| Compound | Space group | System | Functional | Remark | Result | measured |
|---|---|---|---|---|---|---|
| Cu2Bi2O2SSe | P4mm | - | mTASK | - | theoretical energy gap 1.16 eV | BiCuOS0.5Se0.5 (alloy, P4/nmm): band gap 0.89 eV (infrared diffuse reflectance) |
| BaPdZn2 | R-3m | on the lattice of BaCuZn2 | r2SCAN meta-GGA | - | average DOS within approximately ±0.2 eV of the Fermi level 0.606 states/eV per atom; average v_F 4.922 10⁵ m/s; free-carrier plasma energy averaged over all directions 4.822 eV; ab-plane unscreened plasma frequency 5.543 eV; ħω_p,c 2.878 eV; ρ_0λ averaged over transport directions 14.39 10⁻¹⁶ Ω m² | - |
| InAl3PAs3 | P3m1 | - | DFT-LDA | - | ΔH_f -0.40 eV/atom | - |
| ε1-Cu3Ge | Pmmn | +2% biaxial strain in the (010) plane | r2SCAN meta-GGA | without LO-TO splitting | ω_max(Γ) 222 cm^-1 | - |
| GaAl4BAs6 | Cm | - | LC-ωPBE | - | theoretical energy gap 5.79 eV | - |
| PdAuSb2 | P-3m1 | - | GGA-PBEsol | - | lowest zone-center optical phonon frequency (negative if imaginary) 61.44 cm^-1; phonon contribution to the basal-plane electrical resistivity at room temperature 13.82 μΩ-cm; c-axis electron-phonon resistivity at room temperature 19.51 μΩ-cm; dimensionless electron–phonon coupling λ_el-ph 0.529; electron mean free path λ (300 K) 7.950 nm | - |
| SiGe | R-3m | - | r2SCAN meta-GGA | - | atomic volume 21.4 A^3/atom | - |
| MgPbSn2Te4 | P2/m | - | HSE06 hybrid DFT | doubtful: the gap is so narrow that the bands may be inverted | harmonic mean of the directional hole effective masses 0.064 mₑ | - |
| LuIn3C6N12 | R3 | - | r2SCAN meta-GGA | - | ΔH_f -0.29 eV/atom | - |
| MgZnO2 | P4/mmm | 3 + 3 superlattice | DSH | - | theoretical energy gap 4.87 eV | Mg0.5Zn0.5O (alloy): band gap 4.5 eV (film, metastable solid solution) |
| CdHgZn3Se5 | Imm2 | - | PET-OMAD-S (machine-learned potential) | - | ΔH_f -0.54 eV/atom | - |
| In2GaAlN4 | P3m1 | - | HSE06 hybrid DFT | without LO-TO splitting | ω_max(Γ) 773 cm^-1 | - |
| Al2In3Ga3N8 | P3m1 | - | PET-MAD-S 1.6 (machine-learned potential) | - | lowest zone-center optical phonon frequency (negative if imaginary) 47.59 cm^-1 | - |
| Mg2Pd3Ga | P-3m1 | - | r2SCAN meta-GGA | - | average DOS within approximately ±0.2 eV of the Fermi level 0.371 states/eV per atom; free-carrier plasma energy averaged over all directions 7.207 eV; ab-plane unscreened plasma frequency 7.309 eV; ħω_p,c 7.000 eV; ρ_0λ averaged over transport directions 8.855 10⁻¹⁶ Ω m²; resistivity–mean free path product in the basal plane 8.551 10⁻¹⁶ Ω m² | - |
| In3GaSe2S2 | Cm | at 6 GPa | DFT-LDA | - | atomic volume 20.3 A^3/atom | - |
| KAlH2 | Cmcm | - | PET-OMat-S (machine-learned potential) | - | lowest zone-center optical phonon frequency (negative if imaginary) 91.45 cm^-1 | - |